Calculated properties

According to PET-MAD-S 1.6 (machine-learned potential), HgZnP (F-43m) has a volume of 20.4 Å³/atom. According to PBEsol, SrPbMo2O8 (I-4) has a static dielectric constant of 17.7. According to LDA, tetragonal Li2CN2 (I4/mmm, no. 139) (+3% biaxial strain parallel to (001), zero out-of-plane strain) has a hole mass (harmonic mean over directions) of 1.099 m_e, an energy relative to the unstrained cell of 5.366 meV/atom and a mean in-plane stress, positive in tension of 2.794 GPa. At the PBEsol level, ε-TiH2 (I4/mmm) shows a resistivity from phonons at 300 K (in the basal plane) of 24.20 μΩ cm, a resistivity from phonons at 300 K (along c) of 22.27 μΩ cm, an electron-phonon coupling constant λ of 0.249 and an electrons' mean free path at 300 K of 7.397 nm. Experiment gives TiH2 (Fm-3m) a resistivity of 71 μΩ cm (polycrystal, 298 K, AC impedance at 10 Hz). According to PBEsol, rhombohedral LuZr2B6 (R-3m, no. 166) has a density of states within about 0.4 eV of the Fermi level of 0.179 states/eV per atom, a shear modulus (Hill average) of 227.8 GPa, a Young's modulus (Hill average) of 513.6 GPa, a highest zone-centre vibration of the computed cell of 768.5 cm⁻¹, an energy of mixing from LuB2 and ZrB2 in the P6/mmm structure of -9.093 meV/atom and a Poisson's ratio (Hill average) of 0.128. According to PBEsol, zinc-blende GaP (external pressure of 4 GPa) has a hole mass (harmonic mean over directions) of 0.220 m_e, a shear modulus (Hill average) of 54.93 GPa, a Young's modulus (Hill average) of 139.8 GPa, an elastic constant C11 of 152.3 GPa and an elastic constant C12 of 77.50 GPa. When GaP (F-43m) at ambient pressure is measured, the shear modulus is 55.3 GPa (isotropic average of measured elastic constants), the Young's modulus is 140 GPa and the C11 is 141.2 GPa (single crystal, 300 K). When GaP (cubic, F-43m) at ambient pressure is measured, the C12 is 62.5 GPa (single crystal). When GaP (sphalerite, F-43m) at ambient pressure is measured, the hole mass is 0.67 m_e. According to MACE-MPA-0 (machine-learned potential), RuRhAgCu (F-43m) (remark: without LO-TO splitting) has a highest zone-center phonon frequency of 201 cm-1. At the PET-MAD-S 1.6 (machine-learned potential) level, trigonal InAl2P2As (P3m1, no. 156) (remark: without LO-TO splitting) shows a highest zone-center phonon frequency of 423 cm-1. According to PBE, zinc-blende InP (F-43m) has a mean electron effective mass of 0.04 m_e. When it is measured, the electron mass is 0.0765 m_e (zincblende). According to WC, ZrRuNiSi2 (I-4m2) has a density of states within about 0.2 eV of the Fermi level of 0.470 states/eV per atom. At the PBEsol level, trigonal CaAlSiH (P3m1, no. 156) shows a density of 2.381 g/cm³, a mean distance to the nearest neighbour of 2.091 Å, a lattice constant a of 4.127 Å, a lattice constant c of 4.546 Å and a mean distance from the Ca site to its 3 nearest neighbours of 2.403 Å. In experiments on it, a = 4.133, c = 4.761 Å (powder). At the r²SCAN level, ZrWTi2Ge4 (I-4m2) shows a volume of 17.8 Å³/atom.